Computed values

BaCu₄Se₃ in Cmcm, neutral vacancy on the Se sublattice (3-fold site), 32-atom cell, from the pure elements by r2SCAN → formation energy E_f 2.54 eV
HfPd3 in R-3m, (0001) surface, 18.3 Å film by HSE06 → density of states N(E) averaged over approximately E_F ± 0.2 eV 0.110 states/eV per atom
Y₂Pt₆P in R-3m by HSE06 (remark: doubtful: it includes the strain energy of another functional's geometry) → formation enthalpy -1.20 eV/atom
TaPd₂ in Fmmm by PBEsol (remark: doubtful: it relaxed to a cell whose proportions differ from the given one's by over 8%) → V/N 15.5 Å³/atom; vs measured: TaPd2 (Immm): volume = 15.36 Å³/atom (diffraction)
ScSnTe in P4/nmm, (101) surface, 11.1 Å film by r2SCAN (remark: doubtful) → density of states N(E) averaged over approximately E_F ± 0.2 eV 0.332 states/eV per atom
V₂MoPd in P4/mmm by PET-OMAD-S (machine-learned potential) → bulk elastic modulus 205 GPa
InPS2Se2 in C2, (100) surface, 11.8 Å film by PBEsol → average nearest-neighbor distance ⟨d_NN⟩ 2.182 angstrom, separation of the film's two opposite outermost atomic planes 11.42 angstrom, minimum interatomic distance 2.040 angstrom
NpB₂ in P6/mmm, neutral H interstitial, 24-atom cell, B-rich by MACE-MPA-0 (machine-learned potential) (remark: doubtful) → formation energy E_f 0.28 eV
ScRu2Ga2 in P4/mbm, Sn substituting for Ga, 1 in 12 by HSE06 → density of states N(E) averaged over approximately E_F ± 0.4 eV 0.309 states/eV per atom
Ca₃Mg₄ in P6₃/m, neutral vacancy on the Ca sublattice, 28-atom cell, Mg-rich by r2SCAN+D3(BJ)-ATM → formation energy E_f 0.95 eV
V9Te7Se in P1 by MACE-MPA-0 (machine-learned potential) → V/N 20.7 Å³/atom
MoCu in P4/mmm by LDA → V/N 13.1 Å³/atom